Computed values

Crystal	Symmetry	System	Method	Result	measured
tetragonal NaMn₂SbTe	I4₁md, no. 109	-	r2SCAN	ΔE_f -0.56 eV per atom	-
rhombohedral FeScF₆	R3̄, no. 148	gap: HSE06, wavelength: 589, thickness: 500	r²SCAN+U with independent particles and HSE06's gap, at 589 nm	sub-direct-gap refractive index n(589 nm) 1.52; Δn at 589 nm (for hν < direct E_g) 0.005	-
orthorhombic Ca₂PbO₄	Pbam, no. 55	-	PBE	cell volume per atom 14.3 A^3/atom	volume 13.73 Å³/atom (diffraction)
Sr2ZnWO6	C2/m	-	HSE06	computed E_g^dir 4.80 eV; calculated density 6.91 g/cm³; decomposition energy ΔE_d (compound minus competing phases) 1 meV atom⁻¹	-